DFT results

compound; symmetry; system; method; result; lab value
manganese(VI) oxide (MnO₃); R3̄c; -; r2SCAN; magnetic moment per atom 0.25 Bohr magnetons per atom; -
Ni3PdPt2; P4/mmm; -; r2SCAN; E_form -0.08 eV per atom; -
AlRuVO5; P21/c; -; r2SCAN; average volume per atom 9.5 Å³/atom; -
Mg₃B₆C₈; C2/c; -; derived from diffusion Monte Carlo on cohesion (with LDA's fixed nodes) and from the RPA on formation and cohesion (on r2SCAN's orbitals); RPA underestimate of E_coh 0.38 eV per atom; -
Ir₅Bi; P4/nmm; -; r2SCAN; average volume per atom 16.6 Å³/atom; -
ThHf₂Fe₉; P6₃/mmc; -; r2SCAN; E_form -0.13 eV per atom; -
tetragonal pentavanadium trisilicide(211) surface; -; -; r2SCAN; surface energy 2.61 J/m²; -
Nb3MnC; Cm; -; r2SCAN; E_form -0.19 eV per atom; -
MgTa2Mn6; I41/amd; -; a learned potential, on a structure that the potential relaxed and DFT didn't; "volume after relaxation with a machine-learning interatomic potential instead of DFT 13.51 Å³/atom; ΔEf with both energy and relaxation from an ML potential instead of DFT -0.014 eV per atom; MLP-predicted formation energy with respect to competing phases for a structure relaxed by the MLP only, without DFT 94 meV per atom"; -
RhIrAl₂(110) surface; P4/mmm; -; r2SCAN; surface energy 2.00 J/m²; -
Mn₂RuAl₂Ge; P4/mmm; -; r2SCAN; average volume per atom 13.8 Å³/atom; -
LaRh₂Pt₅Al₄; I4/mmm; -; r2SCAN; average volume per atom 15.5 Å³/atom; -
InTaS₄; P2/m; -; r2SCAN+rVV10; E_form -0.87 eV per atom; -
SmCrCoSi₂(102) surface; P4/nmm; -; r2SCAN; surface energy 1.78 J/m²; -
MnGeTeO₆; P312; -; r2SCAN+U+rVV10; magnetic moment per atom 0.00 Bohr magnetons per atom; -
Y₄Sc₅Zr₂Rh₉B₁₆; P6/mmm; temperature: 1600; PET-MAD, by classical dynamics at 300 K; αL(300 K) from MD with a universal MLIP 8.8 ×10⁻⁶ K⁻¹; -
FeRh₃Bi₈; Cm; -; r2SCAN+rVV10; average volume per atom 24.5 Å³/atom; -
Sr2CoPd6; Fm-3m; (311) surface; r2SCAN; surface energy 1.29 J/m²; -
Na3HgBiO; Cmcm; -; r2SCAN; E_form -0.75 eV per atom; -
silica (SiO₂); I4̄2d; -; r2SCAN; average volume per atom 14.9 Å³/atom; SiO2 (P3121): volume 12.62 Å³/atom (diffraction)
MoGe₃P₅; P1̄; -; r2SCAN+rVV10; "crystallographic density Dx 4.79 g cm⁻³; energy above the convex hull of competing phases 83 meV per atom; E_coh per atom 4.14 eV per atom; electronic DOS g(EF) 0.04 per eV per atom"; -
Sr₂CdO₃; P3̄m1; -; r2SCAN+rVV10; B0 112 GPa; -
Ta₃O(112̄3) surface; R3̄c; -; r2SCAN; surface energy 1.93 J/m²; -
CrSbO4; I41md; -; r2SCAN+U; magnetic moment per atom 0.00 Bohr magnetons per atom; -
WBeB; P6₃/mmc; -; r2SCAN; E_form -0.28 eV per atom; -
Li₂Cu₂O₃; Cmcm; -; r2SCAN; average volume per atom 9.8 Å³/atom; -
ScFe₂Si₂; Pbcm; -; r2SCAN; E_form -0.57 eV per atom; -
CaFe₁₂O₁₉; P6₃/mmc; -; r2SCAN+U; "maximum local magnetic moment 3.96 μ_B; saturation magnetisation μ_0M_s 0.68 T; E(lowest non-FM order) − E(FM) -236 meV per magnetic atom"; -
AuPS₄; P1̄; -; rev-vdW-DF2; "crystallographic density Dx 3.88 g cm⁻³; energy above the convex hull of competing phases -20 meV per atom"; -
YNbF₆; R3̄m; -; r2SCAN; average volume per atom 16.6 Å³/atom; -
MgCr₂As₂; P4₂/nmc; -; r2SCAN+rVV10; average volume per atom 20.5 Å³/atom; -
SrSiN₂; P2₁/c; -; HSE06; calculated E_gap 4.06 eV; band gap 4.2 eV (powder, diffuse reflectance)